Simulation summary

W₂MoSe₆ (space group No. 187), (0001) biaxial strain, ε = -1.5% / HSE06+D3 / theoretical E_g 1.6 eV
In3Al2B3P8 (space group P222), +1% biaxial strain in the (010) plane / MS-B86bl / CBM effective mass 0.30 m0
CsLi₂Cl₃ (space group No. 115), lattice fixed to that of CsLi₂Br₃ / DFT (PBEsol) (remark: doubtful) / hole effective mass m_h* harmonically averaged over directions 2.615 m0
Li₃PO₄ (space group No. 121) / OFR2 / CBM effective mass 0.61 m0
Zr2TaC2 (space group C2/c) / DFT (PBEsol) / cell volume per atom 14 Å³ per atom
Gd₂CN₂O₂ (space group No. 164), (0001) biaxial strain, ε = +0.75% / DFT (r2SCAN) / cell volume per atom 15 Å³ per atom
Cd₃In (space group No. 221), (001) biaxial strain, ε = +2.4% / SevenNet-l3i5 (machine-learned potential) / total energy per atom referenced to zero strain 1.118 meV/atom / average in-plane stress (tensile positive) 0.328 GPa
MnFe₂Pt₂Pd₅ (space group No. 99), lattice fixed to that of MnFe₂Pt₂Ni₅ / r2SCAN+rVV10 / theoretical E_g 0.0 eV
V₂GaC (space group No. 194) / AM05 / DOS within ~0.2 eV of E_F 0.564 states/eV per atom
Al₆Se₅S (space group No. 156), (0001) biaxial strain, ε = +3% / HSE06+D3 / theoretical lowest direct bandgap 2.428 eV / hole effective mass m_h* harmonically averaged over directions 0.557 m0 / total energy per atom referenced to zero strain 15.58 meV/atom / average in-plane stress (tensile positive) 3.319 GPa
Na₄AlGa₃O₈ (space group No. 1), lattice fixed to that of Cu₄AlGa₃O₈ / DFT (PBEsol) / CBM effective mass 0.38 m0
C7Br5N (space group Pc) / DFT-LDA / theoretical E_g 2.9 eV
Mg₂Ga₂S₂Se₃ (space group No. 164) / rev-vdW-DF2 / B_0 40 GPa
corundum-type Mg₄Ta₂O₉, (112̄0) biaxial strain, ε = -2% / DFT (PBEsol) / cell parameter a 5.101 angstrom / cell parameter along the c axis 13.73 angstrom / crystallographic density D_x 6.362 g/cc / avg. NN distance r_NN 1.952 angstrom / shortest O–X distance (X in the first shell) 1.895 angstrom / maximum first-shell O–neighbour separation r_max 2.191 angstrom; vs measured: unstrained Mg4Ta2O9 (P-3c1): a = 5.161, c = 14.043 Å
ZrIr₂Co (space group No. 123), (100) biaxial strain, ε = -3.6% / hybrid DFT (HSE06) / theoretical E_g 0.0 eV
C₉H₈BrNO (space group No. 2), pressurized to 8 GPa / HSE06+D3(BJ) / theoretical E_g 3.7 eV